First-principles data

VNbC2 [P-6m2], -3% biaxial strain in the (0001) plane
functional: GGA-PBE
volume: 10.0 A^3/atom

AlNbO4 [P-4m2]
functional: optB86b-vdW
remark: doubtful
average electron effective mass: 0.70 m_e

HfSnSe4 [P-3m1]
functional: GGA-PBE
remark: doubtful: it includes the strain energy of another functional's geometry
formation energy from the elements: -0.84 eV atom⁻¹

FeNi3S8 [R-3]
functional: GGA-PBE
remark: doubtful: it includes the strain energy of another functional's geometry
formation energy from the elements: -0.28 eV atom⁻¹

TiSiO4 [Cmmm]
functional: HSE
calculated VBM–CBM gap: 2.66 eV

TaV2MoS6 [R3]
functional: LDA
remark: doubtful
formation energy from the elements: -1.10 eV atom⁻¹

cubic perovskite BaTiO3, -3.6% uniaxial strain along [110]
functional: r²SCAN
remark: doubtful
reciprocal of the direction-averaged inverse hole effective mass: 0.601 m_e

BiAlPAs [Cc]
functional: PET-OMat-S (machine-learned potential)
bulk modulus B0: 43 GPa

HfWCo [Fmmm], +0.75% biaxial strain in the (100) plane
functional: GGA-PBEsol
DOS within ~0.2 eV of EF: 0.808 states/eV per atom
energy difference ΔE with respect to the unstrained lattice: 2.014 meV per atom
average of the two in-plane principal stresses (tension taken as positive): 2.927 GPa

L12 Pt3Zn [Pm-3m]
functional: GGA-PBE
remark: doubtful
mean carrier speed at the Fermi energy: 3.786 10⁵ m/s

Sb2Se3 [Pnma], +1.5% uniaxial strain along [010], other dimensions held
functional: PBE+D3(BJ)
nearest-neighbor distance averaged over all atoms: 2.693 Å
d_min(Sb–first shell): 2.638 Å
maximum distance from Sb to its first-shell neighbors: 3.131 Å

Sc2InN3 [P-3m1], at 1.5 GPa
functional: GGA-PBE
volume: 11.9 A^3/atom

Nb2Ti2Se5Te3 [Pm]
functional: r²SCAN
DOS within ~0.4 eV of EF: 0.504 states/eV per atom

HfNiSi4 [P2/c]
functional: MACE-MPA-0 (machine-learned potential)
formation energy from the elements: -0.25 eV atom⁻¹

zinc blende SiGe, -1.2% biaxial strain in the (110) plane
functional: GFN1-xTB (tight binding)
energy difference ΔE with respect to the unstrained lattice: 3.244 meV per atom
average of the two in-plane principal stresses (tension taken as positive): -1.834 GPa

GeSi2O6 [C2], -0.8% biaxial strain in the (001) plane
functional: GGA-PBEsol
volume: 12.9 A^3/atom

TiBr2, nanosheet, +1.2% uniaxial strain along a shortest lattice vector
functional: GGA-PBEsol
E_vac − E_CBM: 4.07 eV

GaAl4P5 [Imm2]
functional: LDA
remark: doubtful
average electron effective mass: 0.32 m_e

Lu3Ni6Si2 [Im-3m]
functional: GGA-PBE
largest local magnetic moment (spin contribution): 0.000 μB

In4Sb3P [P-43m]
functional: PET-OMAD-S (machine-learned potential)
lowest ω_opt(Γ) (< 0 if imaginary): 41.53 1/cm

HfZr3O8 [P-4m2], +0.8% uniaxial strain along [110]
functional: GGA-PBEsol
calculated smallest direct gap: 4.148 eV

rhombohedral GeTe
functional: GGA-PBE
calculated smallest direct gap: 0.758 eV

Cd5S2SeTe2 [R3m], -2% biaxial strain in the (0001) plane
functional: GGA-PBEsol
εzz (z normal to the (0001) plane): 1.835 %

alumotantite (AlTaO4), -2% biaxial strain in the (100) plane
functional: GGA-PBE
lattice parameter a: 4.594 Å
length of lattice vector b: 11.16 Å
c: 4.709 Å
ρ: 7.477 g cm⁻³
nearest-neighbor distance averaged over all atoms: 1.886 Å
d_min(Al–first shell): 1.872 Å
experiment: AlTaO4 (Pbcn): a = 4.473, b = 11.308, c = 4.775 Å (diffraction, on the paper's own axes); unstrained AlTaO4 (alumotantite, Pbcn): density 7.47 g/cm³